Simulation summary

HSE06 fit to orders, Monte Carlo gives CaMn2SnO6 (R3) (transition: Curie) a Curie point from an HSE06 fit to magnetic orderings of 153 K.
DFT (r2SCAN) gives the (1 0 -2) face of MnFeGe2 (P21) a surface formation energy of 0.96 J/m2.
DFT (r2SCAN) predicts that Ca3SiBr2 (C2/m) has an average volume per atom of 29.4 Å3/atom.
r2SCAN+rVV10 gives Pb3Ti2O7 (I4/mmm) a calculated density of 8.72 g/cc, an energy relative to competing phases of 56 meV atom⁻¹ and a cohesive energy of 5.58 eV per atom.
DFT (r2SCAN) predicts that Ir6Sn5B2 (P-62m) has a shear modulus G of 72 GPa and a Young modulus of 193 GPa.
hybrid DFT (HSE06) gives α-silver gallate (R-3m) a computed electronic band gap of 2.02 eV. Measurements on it find an optical gap of 2.38 eV (optical onset).
DFT (r2SCAN) gives LaAuSn2 (P21/m) a calculated density of 8.93 g/cc, an energy relative to competing phases of 12 meV atom⁻¹, a cohesive energy of 4.17 eV per atom and a N(E_F) of 0.19 per eV per atom.
hybrid DFT (HSE06) gives LiAl2Te3I (Pma2) a computed electronic band gap of 2.45 eV.